{"compound": "Al₇As₂P₄Sb", "space_group": "Cm, #8", "method": "GFN1-xTB (tight binding)", "lowest zone-center optical phonon frequency (negative if imaginary) [cm⁻¹]": 25.58}
{"compound": "Fe₃OsY₁₁", "space_group": "Fm3̄m, #225", "method": "PBE", "magnetic moment [μ_B/atom]": 0.19}
{"compound": "GaN₂Sc", "space_group": "P3m1, #156", "system": "with the lattice vectors of GaAlN₂", "method": "SCAN", "theoretical band gap [eV]": 3.55}
{"compound": "LiNaNbO₆Ta", "space_group": "C2, #5", "system": "-1.5% [001] uniaxial strain", "method": "LDA", "direction-averaged hole mass mh (harmonic mean) [m_0]": 1.877}
{"compound": "Cr₃O₈Si", "space_group": "Pmmm, #47", "system": "+1.6% [001] uniaxial strain", "method": "PBE", "magnetic moment [μ_B/atom]": 0.50}
{"compound": "PbSnO2", "system": "sheet, +3.2% biaxial strain in its plane", "method": "WC", "theoretical band gap [eV]": 2.23}
{"compound": "BiMnTe₃", "space_group": "C2/m, #12", "method": "r2SCAN+rVV10", "average DOS within approximately ±0.2 eV of the Fermi level [states/eV per atom]": 0.190, "highest spin magnetic moment among all atomic sites [Bohr magnetons]": 3.490}
{"compound": "PdSn", "space_group": "Pnma, #62", "method": "PBEsol", "average DOS within approximately ±0.2 eV of the Fermi level [states/eV per atom]": 0.234}
{"compound": "ZrTiO4", "space_group": "P-4m2", "system": "at 6 GPa", "method": "PBEsol", "volumetric strain [%]": -3.044}
{"compound": "alpha-PbO2-type titanium(IV) oxide", "method": "PBEsol", "ρ_calc [g/cm3]": 4.348, "mean nearest-neighbor separation [angstrom]": 1.871, "a-axis length [angstrom]": 4.541, "lattice constant b [angstrom]": 5.498, "unit cell dimension c [angstrom]": 4.886, "avg. NN distance at the Ti site (7 neighbors) [angstrom]": 2.130, "observed": "density 4.37 g/cm³ (srilankite), a = 4.531, b = 5.501, c = 4.906 Å (powder, on the paper's own axes)"}
{"compound": "La2Ag4MgCd", "space_group": "P4/mmm", "method": "WC+SOC", "theoretical band gap [eV]": 0.00}
{"compound": "CoCu", "space_group": "P-6m2", "method": "PBEsol", "remark": "doubtful: it includes the strain energy of another functional's geometry", "ΔEf [eV/atom]": 0.17}
{"compound": "C₅Si₄Sn", "space_group": "R3m, #160", "system": "-1.5% [112̄0] uniaxial strain", "method": "LDA", "CBM effective mass [m_0]": 0.36}
{"compound": "GaN₅Sc₄", "space_group": "R3̄m, #166", "method": "PET-OMAD-S (machine-learned potential)", "mean atomic volume [Å³/atom]": 10.8}
{"compound": "half-Heusler NiSbSc", "method": "PBE", "remark": "doubtful: it includes the strain energy of another functional's geometry", "ΔEf [eV/atom]": -0.89}
{"compound": "Pb3HfTi2O9", "space_group": "Cmmm", "system": "at 2 GPa", "method": "BLYP", "mean atomic volume [Å³/atom]": 13.5}
{"compound": "yttrium orthoniobate", "space_group": "I4̄m2, #119", "system": "(100) plane strained biaxially by +2.4%", "method": "PBEsol", "unit cell dimension c [angstrom]": 11.20, "ρ_calc [g/cm3]": 4.538, "mean nearest-neighbor separation [angstrom]": 2.019, "shortest center-to-vertex distance in the Y coordination polyhedron [angstrom]": 2.155, "largest Y–ligand distance in the first coordination shell [angstrom]": 2.182, "ε⊥ (normal to the (100) plane) [%]": -1.604, "observed": "unstrained YNbO4 (β-fergusonite, C2/c): density 5.57 g/cm³ (calculated from cell)"}
{"compound": "CoNiSiSn", "space_group": "P4mm, #99", "method": "LDA", "remark": "doubtful", "average DOS within approximately ±0.2 eV of the Fermi level [states/eV per atom]": 0.526}
{"compound": "Mo4S5Se3", "space_group": "P3m1", "system": "+2% biaxial strain in the (0001) plane", "method": "GFN1-xTB (tight binding)", "remark": "doubtful: it relaxed to a cell whose proportions differ from the given one's by over 8%", "theoretical band gap [eV]": 0.00}
{"compound": "ReSe₄V", "space_group": "P6̄m2, #187", "system": "at a pressure of 6 GPa", "method": "r2SCAN+rVV10", "average DOS within approximately ±0.2 eV of the Fermi level [states/eV per atom]": 0.574, "spin polarisation in the vicinity of the Fermi level [%]": -3.75, "highest spin magnetic moment among all atomic sites [Bohr magnetons]": 0.704}
{"compound": "Ir₃Mo₇", "space_group": "P3m1, #156", "method": "r2SCAN", "remark": "doubtful: it includes the strain energy of another functional's geometry", "ΔEf [eV/atom]": 0.08}
{"compound": "AuCuSi₂Zn₂", "space_group": "F222, #22", "method": "PBEsol", "theoretical band gap [eV]": 0.00}
{"compound": "SSeSn₂", "space_group": "Pmn2₁, #31", "method": "r2SCAN+rVV10", "theoretical Eg^dir [eV]": 1.222}
{"compound": "GeNi₂Pt₂Si₃", "space_group": "Pm, #6", "method": "WC", "average DOS within approximately ±0.2 eV of the Fermi level [states/eV per atom]": 0.354}